At the MACE-MPA-0 (machine-learned potential) level, CsN2 in I4/mmm shows a formation enthalpy of -0.25 eV per atom.

According to PBEsol, Li3Au in Fm-3m has a bulk modulus B0 of 38 GPa.

At the PBEsol level, CuRu3 in P4/mmm shows a directionally averaged resistivity–mean free path product of 5.061 10⁻¹⁶ Ω m², a ρλ perpendicular to the c-axis of 4.159 10⁻¹⁶ Ω m², an out-of-plane (c-axis) ρλ product of 8.941 10⁻¹⁶ Ω m², a Poisson's ratio (Hill) of 0.286, a polycrystalline longitudinal sound velocity of 6.302 km s⁻¹ and a transverse elastic wave velocity in the polycrystal of 3.448 km s⁻¹.

At the PBEsol level, AuAg2Sn in P-6m2 shows an elastic modulus C44 of 10.35 GPa, a directionally averaged bare plasma frequency of 8.256 eV, a basal-plane Drude plasma energy ħω_p of 8.679 eV, a Drude plasma frequency for light polarized along c of 7.337 eV, a directionally averaged resistivity–mean free path product of 9.222 10⁻¹⁶ Ω m² and a ρλ perpendicular to the c-axis of 8.214 10⁻¹⁶ Ω m².

At the PET-MAD-S 1.6+D3(BJ) (machine-learned potential) level, LiZnPS4 in I-4 (at 3 GPa) shows an atomic volume of 19.3 Å3/atom. Experimentally, LiZnPS4 (I-4) at ambient pressure has a volume of 20.96 Å³/atom (diffraction).

According to PBEsol, sodium hexafluoroantimonate(V) in Fm-3m (at 1.5 GPa) has an atomic volume of 17.7 Å3/atom. Experiment gives NaSbF6 (Fm-3m) at ambient pressure a volume of 17.13 Å³/atom (diffraction).

At the PBEsol level, GaBAs2 in R3m (remark: doubtful: the gap is so narrow that the bands may be inverted) shows a hole effective mass mh* harmonically averaged over directions of 0.150 m₀.

According to r²SCAN, TiTaRu2 in P-6m2 has a density of states N(E) averaged over approximately EF ± 0.2 eV of 0.909 states/eV per atom, a Fermi-surface average of vF of 3.695 10⁵ m/s, a directionally averaged bare plasma frequency of 5.212 eV, a basal-plane Drude plasma energy ħω_p of 5.877 eV, a Drude plasma frequency for light polarized along c of 3.522 eV and a directionally averaged resistivity–mean free path product of 8.521 10⁻¹⁶ Ω m².